[r²SCAN] CrFeCoSi (F-43m) (remark: doubtful): cell parameter a = 5.650 angstrom, crystallographic density Dx = 7.177 g/cm³, avg. NN distance rNN = 2.446 angstrom
[r²SCAN] Ta₂Si₃C₄Ge (I4̄m2), (110) in-plane biaxial strain of -3%: cell parameter a = 3.313 angstrom, lattice parameter c = 24.22 angstrom, crystallographic density Dx = 7.097 g/cm³, avg. NN distance rNN = 1.981 angstrom, min. Ta–1NN distance = 2.068 angstrom, maximum distance from Ta to its first-shell neighbors = 2.078 angstrom
[r2SCAN+D3(BJ)] Pt₅S₃Se₅Te₂ (P3m1): cell parameter a = 3.731 angstrom, lattice parameter c = 26.28 angstrom, crystallographic density Dx = 9.025 g/cm³, avg. NN distance rNN = 2.504 angstrom, min. S–1NN distance = 2.444 angstrom, maximum distance from S to its first-shell neighbors = 2.445 angstrom
[r²SCAN] CaPtPb₂O₆ (Cmmm), at a pressure of 5 GPa: cell parameter a = 7.497 angstrom, unit cell dimension b = 10.59 angstrom, lattice parameter c = 3.432 angstrom, crystallographic density Dx = 9.091 g/cm³, avg. NN distance rNN = 2.084 angstrom, min. Pb–1NN distance = 2.146 angstrom
[r²SCAN] Al5P4Sb (I-4), -4.5% biaxial strain in the (001) plane: cell parameter a = 8.459 angstrom, lattice parameter c = 5.842 angstrom, crystallographic density Dx = 3.023 g/cm³, avg. NN distance rNN = 2.359 angstrom, min. Sb–1NN distance = 2.587 angstrom, maximum distance from Sb to its first-shell neighbors = 2.587 angstrom
[HSE06] LiC₂O₂ (C2/m), (010) in-plane biaxial strain of -1%: cell parameter a = 7.247 angstrom, unit cell dimension b = 9.553 angstrom, lattice parameter c = 3.315 angstrom, crystallographic density Dx = 1.883 g/cm³, avg. NN distance rNN = 1.384 angstrom, min. O–1NN distance = 1.241 angstrom [experimental value: LiC2O2 (C2/m): a = 7.107, b = 9.563, c = 3.297 Å (295 K, X-ray powder diffraction, on the paper's own axes)]
[HSE06+D3] BSe (Fmm2): cell parameter a = 3.219 angstrom, unit cell dimension b = 14.79 angstrom, lattice parameter c = 5.570 angstrom, crystallographic density Dx = 4.498 g/cm³, avg. NN distance rNN = 1.893 angstrom
[HSE06] AgIn₃As₂S₂ (P4̄m2), at a pressure of 3 GPa: cell parameter a = 4.163 angstrom, lattice parameter c = 11.73 angstrom, crystallographic density Dx = 5.444 g/cm³, avg. NN distance rNN = 2.530 angstrom, min. In–1NN distance = 2.492 angstrom, maximum distance from In to its first-shell neighbors = 2.586 angstrom
[r²SCAN] Li₂BaTiO₄ (I4̄2m), uniaxial strain ε = +0.75% along [001]: cell parameter a = 5.430 angstrom, lattice parameter c = 7.239 angstrom, crystallographic density Dx = 4.094 g/cm³, avg. NN distance rNN = 1.994 angstrom, min. O–1NN distance = 1.827 angstrom, maximum distance from O to its first-shell neighbors = 1.827 angstrom
[r²SCAN] HfPdGeSi (Pmn21): cell parameter a = 3.634 angstrom, unit cell dimension b = 5.758 angstrom, lattice parameter c = 6.630 angstrom, crystallographic density Dx = 9.230 g/cm³, avg. NN distance rNN = 2.631 angstrom
[PBEsol] NiB (Pnma): cell parameter a = 5.421 angstrom, unit cell dimension b = 2.959 angstrom, lattice parameter c = 3.922 angstrom, crystallographic density Dx = 7.337 g/cm³, avg. NN distance rNN = 1.947 angstrom [experimental value: NiB (CrB type, Cmcm): density = 7.13 g/cm³]
[r²SCAN] C40 CrSi₂ (P6₂22): cell parameter a = 4.365 angstrom, lattice parameter c = 6.314 angstrom, crystallographic density Dx = 5.171 g/cm³, avg. NN distance rNN = 2.452 angstrom [experimental value: a = 4.432, c = 6.365 Å (hexagonal C40, X-ray diffraction), density = 4910 kg/m³ (C40)]